{"formula": "CsAu3Se2", "sg": "P-3m1", "case": "on the lattice of RbAu3Se2", "xc": "GW (G0W0 from LDA)", "calculated smallest direct gap [eV]": 2.857}
{"formula": "Cs2SeBr3I3", "sg": "R3m", "xc": "LAK", "calculated smallest direct gap [eV]": 1.687}
{"formula": "rhombohedral Sb2STe2", "sg": "R3m", "case": "-0.5% biaxial strain in the (0001) plane", "xc": "PW91", "calculated smallest direct gap [eV]": 0.515}
{"formula": "SnSiO4", "sg": "Cmmm", "xc": "HSE06@PBE", "calculated smallest direct gap [eV]": 4.036}
{"formula": "tetragonal Ge2SiN4", "sg": "I-42d", "xc": "optB86b-vdW", "calculated smallest direct gap [eV]": 2.437}
{"formula": "hexagonal Ga3PAs2", "sg": "P63mc", "xc": "HSE06@PBE", "calculated smallest direct gap [eV]": 1.527}
{"formula": "wurtzite zinc oxide", "sg": "P63mc", "case": "+1.5% biaxial strain in the (0001) plane", "xc": "HSE06@PBE", "calculated smallest direct gap [eV]": 2.435, "measured": "unstrained ZnO (P63mc): band gap 3.37 eV (powder, 10 K, photoluminescence)"}
{"formula": "BiSrSe2F", "case": "free-standing 2D crystal, on the lattice of SrBiS2F", "xc": "HSE06@PBE", "calculated smallest direct gap [eV]": 1.129}
{"formula": "rhombohedral Nb2LiNaO6", "sg": "R3", "xc": "PBE0", "calculated smallest direct gap [eV]": 5.374}
{"formula": "RbSO2F", "sg": "P21/m", "xc": "PBEsol+D3", "calculated smallest direct gap [eV]": 3.712}
{"formula": "orthorhombic TiHfPb2O6", "sg": "Pmm2", "xc": "PBE+U", "calculated smallest direct gap [eV]": 2.837}
{"formula": "cubic strontium titanate", "case": "+1.6% uniaxial strain along [111]", "xc": "DFT (PBEsol)", "calculated smallest direct gap [eV]": 2.095, "measured": "unstrained SrTiO3 (cubic perovskite, Pm-3m): smallest direct gap 3.77 eV (single crystal, 300 K, spectroscopic ellipsometry)"}
{"formula": "As2Sb2Se3Te3", "sg": "Cm", "xc": "WC", "remark": "doubtful: the gap is so narrow that the bands may be crossed or inverted", "calculated smallest direct gap [eV]": 0.073}
{"formula": "Ge2BiSbTe5", "sg": "Cm", "case": "-2.25% biaxial strain in the (001) plane", "xc": "hybrid DFT (HSE06)", "calculated smallest direct gap [eV]": 0.479}
{"formula": "monoclinic Zn5Mg3O8", "sg": "Cm", "case": "-1.5% uniaxial strain along [100]", "xc": "WC", "calculated smallest direct gap [eV]": 1.453}
{"formula": "orthorhombic AlIn4P5", "sg": "Imm2", "xc": "DFT (PBEsol)", "calculated smallest direct gap [eV]": 0.860, "measured": "Al0.2In0.8P (P63mc): band gap 1.8 eV (nanostructure, 300 K, broad cathodoluminescence peak assigned to the shell)"}
{"formula": "AlH3", "sg": "R-3c", "case": "-1.6% biaxial strain in the (0001) plane", "xc": "GW (G0W0 from PBE)", "calculated smallest direct gap [eV]": 4.438, "measured": "unstrained AlH3 (R-3c): optical gap 3.72 eV (powder, UV-vis diffuse reflectance absorption edge)"}
{"formula": "trigonal SnTl2F6", "sg": "P-3m1", "xc": "HSE06@PBE", "calculated smallest direct gap [eV]": 5.334}
{"formula": "tetragonal Si3GeSn2", "sg": "I-4m2", "case": "+2.25% shear strain between [001] and [110]", "xc": "HSE06@PBE", "calculated smallest direct gap [eV]": 0.720}
{"formula": "cubic tungsten trioxide", "case": "+2% uniaxial strain along [001], other dimensions held", "xc": "HSE06@PBE", "calculated smallest direct gap [eV]": 3.097, "measured": "unstrained WO3 (P21/c): smallest direct gap 3.5 eV (direct optical gap, photoelectrochemical)"}
{"formula": "CdZnSeTe", "sg": "Pmm2", "xc": "DFT (PBE)", "calculated smallest direct gap [eV]": 0.728}
{"formula": "monoclinic GeSn2N4", "sg": "P21/m", "xc": "HSE06@PBE", "calculated smallest direct gap [eV]": 2.061}
{"formula": "trigonal magnesium orthogermanate", "sg": "P-3m1", "case": "+0.5% biaxial strain in the (0001) plane", "xc": "HSE06@PBE", "calculated smallest direct gap [eV]": 5.101, "measured": "Mg2GeO4 (spinel, Fd-3m): optical gap 5.1 eV (film, spectroscopic ellipsometry)"}
{"formula": "zinc-blende silicon carbide", "case": "at 10 GPa", "xc": "revPBE", "calculated smallest direct gap [eV]": 4.585, "measured": "SiC (3C, F-43m) at ambient pressure: smallest direct gap 6.0 eV (298 K)"}
{"formula": "orthorhombic CdPb2As2", "sg": "Cmc21", "case": "+4.5% shear strain between [100] and [001]", "xc": "TPSS", "calculated smallest direct gap [eV]": 0.605}
{"formula": "Cs4ZrGeCl12", "sg": "R-3m", "xc": "hybrid DFT (HSE06)", "calculated smallest direct gap [eV]": 3.967}
{"formula": "KNbSe3", "sg": "R3m", "xc": "WC", "remark": "doubtful: the gap is so narrow that the bands may be crossed or inverted", "calculated smallest direct gap [eV]": 0.637}
{"formula": "cubic MoLiCsSe4", "sg": "F-43m", "xc": "r²SCAN0", "calculated smallest direct gap [eV]": 2.762}
{"formula": "zinc-blende cadmium sulfide", "sg": "F-43m", "case": "-1% uniaxial strain along [001]", "xc": "HSE06@PBE", "calculated smallest direct gap [eV]": 2.001, "measured": "unstrained CdS (sphalerite, F-43m): band gap 2.42 eV (298 K)"}
{"formula": "TiMoS2Se2", "sg": "P3m1", "xc": "GFN1-xTB (tight binding)", "remark": "doubtful: it relaxed to a cell whose proportions differ from the given one's by over 8%", "calculated smallest direct gap [eV]": 0.430}
{"formula": "rhombohedral CdK2Se2O6", "sg": "R-3m", "case": "on the lattice of Rb2CdSe2O6", "xc": "HSE06@PBE", "calculated smallest direct gap [eV]": 5.574}
{"formula": "rhombohedral PZT 50/50", "sg": "R3m", "xc": "DFT (PBEsol)", "calculated smallest direct gap [eV]": 2.708}